DFT results

| Crystal | Space group | Theory | ε∞ | measured |
|---|---|---|---|---|
| ZrO2 | P42/nmc | GGA-PBE | 5.48 | electronic permittivity = 4.9 (tetragonal, orientation average) |
| orthorhombic indium(I) iodide | Cmcm | revPBE+D3 | 10.1 | electronic permittivity = 7.7 |
| Bi4Si3O12 | I-43d | GGA-PBE | 4.19 | - |
| X2-Y2SiO5 | C2/c | r²SCAN0 | 3.05 | electronic permittivity = 3.11 (least principal value, infrared generalized ellipsometry) |